ordered Ta0.5Nb0.5N [Pmm2, orthorhombic] (Pmm2 order with 33% unlike pairs) was studied in PET-MAD-S 1.6 (machine-learned potential), where its formation energy equals -1.4 eV per atom. Within DFT-r2SCAN, L12 Pt3Fe (remark: not the ground state) is found to have a volume per atom of 15 Å³/atom. Measurements on it find a volume of 14.42 Å³/atom (diffraction). WReS3Se [P3m1] was studied in revPBE, where its magnetic moment per atom equals 0.0 μB per atom. Within DFT-PBEsol, MgCuO2 [P3m1] (remark: doubtful) is found to have a magnetic moment per atom of 0.1 μB per atom. ordered Ge2.5Si0.5N4 [I-4, tetragonal] was studied in LAK (remark: doubtful), where its hole eff. mass (directional harmonic avg.) equals 1.536 m_e. intermetallic CdZnPb [P-6m2, hexagonal] (at 8 GPa) was studied in DFT (LDA), where its D(E) averaged from about 0.2 eV below to about 0.2 eV above EF equals 0.363 states/eV per atom. Within WC, intermetallic FeCoNi2 [Pmm2, orthorhombic] (+2.4% biaxial strain in the (010) plane, other dimensions held) is found to have a magnetic moment per atom of 1.4 μB per atom. KNaTaNbO6 [Pmmm] (-0.8% biaxial strain in the (100) plane) was studied in DFT-PBEsol, where its effective mass of electrons equals 0.39 m_e.